| formula | symmetry | case | method | remark | result | lab value |
|---|---|---|---|---|---|---|
| Zr₂SnS₆ | #12 | - | LDA | - | volume 21 Å³/atom | - |
| MnPd₂Pb | #225 | +2.4% biaxial strain parallel to (001), zero out-of-plane strain | r²SCAN | - | magnetic moment 1.1 μ_B/atom | - |
| Sr2Pd2Mn2SiGe3 | C2 | - | HSE06 | - | magnetic moment 0.8 μ_B/atom | - |
| GaB₂P₂Sb | #156 | - | GGA-PBEsol | doubtful: the gap is so narrow that the bands may be crossed or inverted | theoretical band gap 0.1 eV | - |
| CdAt₂ | #166 | - | rMS-RPBEl | doubtful: it includes the strain energy of another functional's geometry | E_f -0.7 eV atom⁻¹ | - |
| ZrSi₂CGe₂ | #44 | biaxially strained by -1.5% in the (100) plane | HISS | - | volume 18 Å³/atom | - |
| YCo2P2 | I4/mmm | - | OFR2 | - | volume 14 Å³/atom | - |
| Hf2SiGeO8 | C222 | - | r²SCAN | - | static k value 15 | - |
| NbSnSSe₃ | #156 | - | GGA-PBEsol | - | density of states N(E) averaged over approximately E_F ± 0.2 eV 0.603 states/eV per atom | - |
| Ba₁₀LaEu | #139 | - | r²SCAN | - | E_f 0.0 eV atom⁻¹ | - |
| SrZn₂SiAs | #107 | - | r²SCAN | - | density of states N(E) averaged over approximately E_F ± 0.2 eV 0.369 states/eV per atom; directionally averaged bare plasma frequency 4.426 eV; ab-plane unscreened plasma frequency 3.244 eV; intraband plasma energy for polarisation parallel to the c axis 6.141 eV; orientation-averaged ρλ product 17.36 10⁻¹⁶ Ω m²; product of resistivity and electron mean free path in the ab plane 29.33 10⁻¹⁶ Ω m² | - |
| LiZrPtIn | #216 | - | WC | - | reciprocal of the direction-averaged inverse hole effective mass 0.741 m0 | - |
| Ga₃AsSb₂ | #156 | under 8 GPa | MACE-MPA-0 (machine-learned potential) | - | volume 25 Å³/atom | - |
| In₆Al₂N₅As₃ | #8 | - | GGA-PBEsol | - | density of states N(E) averaged over approximately E_F ± 0.4 eV 0.130 states/eV per atom | - |
| Tl₃IBr₂ | #71 | - | GGA-PBEsol | - | bulk modulus B_0 20 GPa | - |
| Mg₅Se₄Te | #160 | - | GGA-PBEsol | - | bulk modulus B_0 45 GPa | - |
| ZnSiN₂ | #160 | - | PET-MAD-S 1.6 (machine-learned potential) | doubtful | average lattice thermal conductivity at room temperature 62.38 W/(m·K); 300 K lattice thermal conductivity (LTC) transverse to the c axis 67.94 W/(m·K); lattice thermal conductivity κ_L along c at room temperature 51.27 W/(m·K); average κ_L at room temperature (isotopically pure) 71.53 W/(m·K) | - |
| HfZrVN₃ | #186 | - | r²SCAN | - | density of states N(E) averaged over approximately E_F ± 0.4 eV 0.322 states/eV per atom | - |
| Pt2InSn | P4/mmm | on the lattice of Rh2InSn | GGA-PBEsol | - | density of states N(E) averaged over approximately E_F ± 0.2 eV 0.317 states/eV per atom; ⟨v_F⟩ 8.866 10⁵ m/s; directionally averaged bare plasma frequency 7.006 eV; ab-plane unscreened plasma frequency 6.649 eV; intraband plasma energy for polarisation parallel to the c axis 7.671 eV; orientation-averaged ρλ product 10.12 10⁻¹⁶ Ω m² | - |
| NaFeS₃ | #148 | - | GGA-PBEsol | without LO-TO splitting | highest phonon wavenumber at q = 0 (without LO–TO splitting) 437 1/cm | - |
| baddeleyite-type NbNO | P21/c | - | MS-B86bl | - | E_f -1.6 eV atom⁻¹ | - |
| YTaN₂O | #46 | - | HSE06 | - | theoretical min. direct gap 2.265 eV | YTaN2O (alloy, Pnma): band gap 2.1 eV (diffuse reflectance) |
| WCo | #51 | - | GGA-PBEsol | - | calculated density 15.88 g/cm^3; average nearest-neighbor distance ⟨d_NN⟩ 2.570 Å; unit-cell parameter a 4.244 Å; lattice parameter b 2.637 Å; c lattice constant 4.537 Å; mean Co-site bond distance (CN = 12) 2.613 Å | - |
| Li₂InAlS₂Se₂ | #5 | - | M06-2X | - | theoretical band gap 5.9 eV | - |